Calculated properties

Crystal & Space group & System & experiment & Theory & Remark & Highest-frequency Γ mode without LO–TO splitting [cm-1] \\
\hline
tetragonal CrNi$_4$Pd$_2$Pt & P4/mmm & - & - & DFT-LDA & not the ground state; without LO-TO splitting & 277 \\
tetragonal Co$_4$FeIn$_5$ & P4/mmm & - & - & SevenNet-l3i5 (machine-learned potential) & without LO-TO splitting & 198 \\
triclinic C$_{12}$H$_{11}$Cl$_3$CoN$_6$ & P$\bar{1}$ & at 0.5 GPa & - & r2SCAN+D3(BJ) & without LO-TO splitting & 3422 \\
hexagonal CeMgNi & P$\bar{6}$2m & - & - & SevenNet-l3i5 (machine-learned potential) & without LO-TO splitting & 268 \\
W2RuB2 & P4/mbm & - & - & SevenNet-0 (machine-learned potential) & without LO-TO splitting & 517 \\
orthorhombic Co$_6$FeNi & Cmmm & - & - & DFT (PBEsol) & without LO-TO splitting & 293 \\
LiHfPtGa & F-43m & - & - & DFT (PBEsol) & without LO-TO splitting & 396 \\
trigonal BiHInRb & P3m1 & - & - & MACE-MPA-0 (machine-learned potential) & without LO-TO splitting & 1336 \\
cubic Fe$_4$MgTi & F$\bar{4}$3m & - & - & DFT-LDA & without LO-TO splitting & 404 \\
C12H24MnN6O2S4 & P21/c & at 4 GPa & - & r2SCAN+D3(BJ) & without LO-TO splitting & 3488 \\
triclinic C$_{12}$H$_4$F$_4$Cl$_2$O$_2$ & P$\bar{1}$ & at 4 GPa & - & r2SCAN+D3(BJ) & without LO-TO splitting & 3250 \\
orthorhombic carbon disulfide (CS$_2$) & Pnma & at 1 GPa & CS2 (Cmce) at ambient pressure: highest zone-centre phonon = 1530 cm⁻¹ (ATR infrared) & rVV10 & without LO-TO splitting & 1502 \\
tetragonal BiGaO$_2$S & P4mm & - & - & DFT (PBEsol) & without LO-TO splitting & 510 \\
orthorhombic Ag$_2$BiIn$_3$ & Fmm2 & - & - & PET-OMat-S (machine-learned potential) & without LO-TO splitting & 138 \\
brannerite-type CdV2O6 & C2/m & - & - & DFT (PBEsol) & without LO-TO splitting & 886 \\
trigonal BaO$_8$Se$_2$Sr & P$\bar{3}$m1 & - & - & DFT (PBEsol) & without LO-TO splitting & 889 \\